{"formula": "Ag1 Mg1 Y2", "sg": "I-4m2, tetragonal", "xc": "OFR2", "remark": "doubtful: it includes the strain energy of another functional's geometry", "energy relative to the P4mm ordering [meV per atom]": 13.77}
{"formula": "Bi1 In4 S3", "sg": "I4/mmm, tetragonal", "case": "at p = 6 GPa", "xc": "r2SCAN meta-GGA", "relative change in volume ΔV/V0 [%]": -8.059}
{"formula": "P8 Si1 Sn3 Zn4", "sg": "C2, monoclinic", "case": "(001) in-plane biaxial strain of +2.4%, no out-of-plane cell relaxation", "xc": "r2SCAN meta-GGA", "hole eff. mass (directional harmonic avg.) [m_e]": 0.206, "strain-induced change in total energy [meV per atom]": 13.88, "⟨σ∥⟩ (tension positive) [GPa]": 4.147}
{"formula": "Hf1 O3 Zn1", "sg": "R3c, rhombohedral", "xc": "r2SCAN meta-GGA", "hole eff. mass (directional harmonic avg.) [m_e]": 2.817}
{"formula": "InSnCrH6", "sg": "P-6m2", "xc": "rVV10", "magnetization M [μB per atom]": 0.11}
{"formula": "Hg1 Mg1 S2", "sg": "R3m, rhombohedral", "xc": "PET-OMat-S (machine-learned potential)", "remark": "without LO-TO splitting", "top zone-centre optical mode [cm^-1]": 315}
{"formula": "Ge1 O5 Pb3", "sg": "P-43m, cubic", "xc": "AM05", "remark": "doubtful", "hole eff. mass (directional harmonic avg.) [m_e]": 0.750}
{"formula": "Co1 Pd1 Zn6", "sg": "P4/mmm, tetragonal", "xc": "DFT-LDA", "computed band gap [eV]": 0.00}
{"formula": "Sn3Ge3Se5Te", "sg": "P4mm", "case": "-1.6% biaxial strain in the (001) plane", "xc": "HSE06 hybrid DFT", "computed minimum vertical band gap [eV]": 0.441, "strain-induced change in total energy [meV per atom]": 5.978, "⟨σ∥⟩ (tension positive) [GPa]": -2.543}
{"formula": "hexagonal CaH₂", "case": "initial space group Cmcm", "xc": "r2SCAN meta-GGA", "E_f [eV/atom]": -0.61, "observed": "CaH2 (Pnma): formation enthalpy -186.3 kJ/mol, or -0.6436 eV/atom (298 K)"}
{"formula": "C₆H₂F₄", "sg": "P2₁/c, monoclinic", "case": "at p = 8 GPa", "xc": "HSE06+D3(BJ)", "volume [Å^3/atom]": 8.5, "observed": "C6H2F4 (P21/c) at ambient pressure: volume 11.81 Å³/atom (173 K, diffraction)"}
{"formula": "Cd3 Mg2 S1 Se4", "sg": "R3m, rhombohedral", "xc": "MACE-MPA-0 (machine-learned potential)", "minimum optical phonon frequency ω_min at the Γ point (imaginary modes negative) [cm^-1]": 25.40}
{"formula": "rock-salt SrS", "sg": "Fm-3m", "xc": "DFT (PBEsol)", "average electron effective mass [m_e]": 0.40}
{"formula": "Fe4 Si3 Sn5", "sg": "C2, monoclinic", "xc": "DFT (PBEsol)", "remark": "doubtful: the average over energy may be far from the value at the Fermi level itself, and can even change the other way", "near-Fermi-level density of states (DOS, window half-width ≈ 0.4 eV) [states/eV per atom]": 0.471}
{"formula": "Zr3TiO8", "sg": "I-42m", "xc": "HSE06 hybrid DFT", "computed band gap [eV]": 5.18}
{"formula": "Cu1 Os4 V5", "sg": "P4/mmm, tetragonal", "xc": "r2SCAN meta-GGA", "minimum optical phonon frequency ω_min at the Γ point (imaginary modes negative) [cm^-1]": 55.20}
{"formula": "Co1 V1", "sg": "Pm-3m, cubic", "case": "[111] axis strained uniaxially by +1.5%", "xc": "PBEsol+DMFT", "maximum dynamically screened moment of a d shell in the paramagnetic state [Bohr magnetons]": 0.762, "largest instantaneous d-shell magnetic moment [Bohr magnetons]": 1.964, "quasiparticle mass enhancement factor m*/mb": 2.098}
{"formula": "Cd5 S5 Se1 Zn1", "sg": "Cm, monoclinic", "xc": "DFT (PBEsol)", "hole eff. mass (directional harmonic avg.) [m_e]": 0.312}
{"formula": "Cl1 Pr1 Te1", "sg": "P4/nmm, tetragonal", "xc": "TASK", "largest atomic spin magnetic moment [Bohr magnetons]": 1.930}
{"formula": "AsSe", "sg": "P21/c", "case": "at 2 GPa", "xc": "r²SCAN+D3(BJ)", "length of lattice vector a [Å]": 6.532, "lattice parameter b [Å]": 13.40, "unit-cell parameter c [Å]": 9.664, "density [g/cm^3]": 5.270, "average nearest-neighbor distance ⟨dNN⟩ [Å]": 2.385, "d_min(Se–first shell) [Å]": 2.379, "observed": "AsSe (monoclinic, P21/c) at ambient pressure: density 4.811 g/cm³; AsSe (P21/c): a = 6.73 Å (single crystal, single-crystal X-ray diffraction, on the paper's own axes)"}
{"formula": "B2 Ni5 Pd1", "sg": "Immm, orthorhombic", "xc": "r2SCAN meta-GGA", "E_f [eV/atom]": -0.15}
{"formula": "As1 Ca2 Pd3", "sg": "R-3m, rhombohedral", "xc": "WC", "near-Fermi-level density of states (DOS, window half-width ≈ 0.2 eV) [states/eV per atom]": 0.436}
{"formula": "Mg1 N1 O1 Sc1", "sg": "Pbcm, orthorhombic", "case": "at p = 4.5 GPa", "xc": "LAK", "remark": "doubtful", "hole eff. mass (directional harmonic avg.) [m_e]": 0.526}
{"formula": "AgLiZnGeTe4", "sg": "I-4", "xc": "r2SCAN meta-GGA", "density [g/cm^3]": 5.287, "average nearest-neighbor distance ⟨dNN⟩ [Å]": 2.658, "length of lattice vector a [Å]": 6.086, "unit-cell parameter c [Å]": 12.94, "average Li-site bond length (4 nearest neighbors) [Å]": 2.704}